Simulation summary

CdHfSi2O7 in C2, No. 5 by SevenNet-0 (machine-learned potential) → volume 12.6 Å^3/atom
HgZnS2 in P3m1, No. 156 by MACE-MPA-0+D3(BJ) (machine-learned potential) → bulk modulus B0 67 GPa
WMo3Ag2Pt2 in Pmm2, No. 25 by PET-OMat-S (machine-learned potential) → E_f 0.15 eV atom⁻¹
AgCu4Al5 in C2/m, No. 12, +3.6% [010] uniaxial strain, lateral dimensions fixed by DFT-PBE → calculated bandgap 0.00 eV
SnGe3 in P-3m1, No. 164, (0001)-plane biaxial strain: -0.8% by RPBE → volume 27.3 Å^3/atom
NaP2BiSe6 in P21, No. 4, biaxially strained by +1% in the (001) plane, cell otherwise fixed by revPBE+D3(BJ) → average electron effective mass 1.13 mₑ
SnWO5 in Pm by DFT-PBEsol (remark: without LO-TO splitting) → highest-frequency Γ mode without LO–TO splitting 877 cm-1
iron in Im-3m, No. 229, (001)-plane biaxial strain: -1.6% by WC → DOS within ~0.2 eV of EF 0.933 states/eV per atom, average band velocity magnitude at EF 4.427 10⁵ m/s, near-EF spin polarization 36.26 %, maximum spin magnetic moment on a single atom 2.013 μ_B [measured: unstrained Fe (Im-3m): ordered moment = 2.18 μB (for Fe, net of 3d and 4s parts, neutron diffraction)]
AlB5N6 in R3, at 6 GPa by DFT-PBEsol → lattice parameter a 4.566 angstrom, unit cell dimension c 12.89 angstrom, density 3.532 g/cc, mean nearest-neighbour (NN) spacing 1.582 angstrom, shortest B–neighbor distance in the first coordination shell 1.532 angstrom, first-shell B bond distance (max.) 1.664 angstrom
ZnTe in F-43m by PBEsol+D3(BJ) → volume 26.7 Å^3/atom [measured: volume = 28.22 Å³/atom (diffraction)]
Zn5S2Se2Te in I-4m2, +3% uniaxial strain along [001], other dimensions held by DFT-PBEsol → strain energy Es 4.848 meV/atom, longitudinal stress in uniaxial tension (+) or compression (−) 2.564 GPa
SiGe5N8 in Pm, No. 6 by vdW-DF2 (remark: doubtful) → directionally averaged hole effective mass (harmonic mean) 7.369 mₑ
CuCo2BiO4 in C2/m, No. 12, at a pressure of 5 GPa by DFT (r2SCAN) → calculated bandgap 0.00 eV
Ga3AlP4 in R3m, No. 160, under +4.5% shear between [1-100] and [11-20] by DFT-PBEsol → mean nearest-neighbour (NN) spacing 2.341 angstrom, shortest P–neighbor distance in the first coordination shell 2.339 angstrom, first-shell P bond distance (max.) 2.377 angstrom
K2TaNbO6 in P4mm, No. 99, uniaxially strained by +1.5% along [100] by GW (G0W0 from PBE) → calculated minimum direct energy gap 3.462 eV
rutile tantalum dioxide, at a pressure of 6 GPa by rSCAN → DOS within ~0.2 eV of EF 0.363 states/eV per atom
InNbS4 in Cmmm by DFT-PBEsol → volume 22.1 Å^3/atom
HfPtS4 in P2/m, +1.6% uniaxial strain along [001] by MACE-MPA-0+D3(BJ) (machine-learned potential) → volume 20.1 Å^3/atom
B3Al3PSb5 in P3m1 by PET-MAD-S 1.6 (machine-learned potential) → bulk modulus B0 72 GPa
TiHI in P63/mmc, No. 194 by DFT (LDA) → DOS within ~0.2 eV of EF 1.183 states/eV per atom, maximum spin magnetic moment on a single atom 0.000 μ_B
HfZrO4 in P-4m2 by DFT-PBE → volume 11.4 Å^3/atom
InGa3Al2As6 in Cm, No. 8 by revTPSS → directionally averaged hole effective mass (harmonic mean) 0.162 mₑ
BaPbSn2O6 in Amm2, No. 38 by MACE-MPA-0+D3(BJ) (machine-learned potential) → E_f -2.04 eV atom⁻¹
tetragonal PbTiO3 in P4mm, +1% biaxial strain in the (110) plane by DFT-PBE (remark: doubtful: it relaxed to a cell whose proportions differ from the given one's by over 8%) → average electron effective mass 1.00 mₑ
AlB2-type ThAl2, uniaxially strained by -1.2% along [0001] by LDA+SOC → volume 22.2 Å^3/atom [measured: unstrained ThAl2 (P6/mmm): volume = 23.13 Å³/atom (diffraction)]
wurtzite cadmium selenide, uniaxially strained by -1.5% along [0001] by DFT-PBEsol (remark: without LO-TO splitting) → highest-frequency Γ mode without LO–TO splitting 189 cm-1
WMoO6 in P21, +2% biaxial strain in the (001) plane by DFT-PBE (remark: doubtful) → directionally averaged hole effective mass (harmonic mean) 1.478 mₑ
orthorhombic tridymite (SiO2) in C2221 by DFT (r2SCAN) (remark: without LO-TO splitting) → highest-frequency Γ mode without LO–TO splitting 1259 cm-1 [measured: SiO2 (P42/mnm): highest zone-centre phonon = 966.2 cm⁻¹ (Raman)]
MnFe3 in Pmm2, No. 25, (010)-plane biaxial strain: -1.6% by PW91 → volume 10.0 Å^3/atom
MgZnO2 in R-3m, No. 166, +3% [11-20] uniaxial strain, lateral dimensions fixed by DFT (r2SCAN) → minimum optical phonon frequency ω_min at the Γ point (imaginary modes negative) 103.0 cm-1, mean electronic dielectric constant ε∞ 3.813, mean long-wavelength refractive index 1.953
rock-salt yttrium mononitride by DFT-PBE → Voigt–Reuss–Hill shear modulus 120.9 GPa, isotropic Young's modulus in the Voigt–Reuss–Hill (VRH) scheme 289.5 GPa, C11 314.5 GPa, C12 81.61 GPa, C44 124.0 GPa
Sc2ZrAs2Se2 in Pmmm, No. 47, (010)-plane biaxial strain: +4.5% by DFT-PBEsol → volume 23.6 Å^3/atom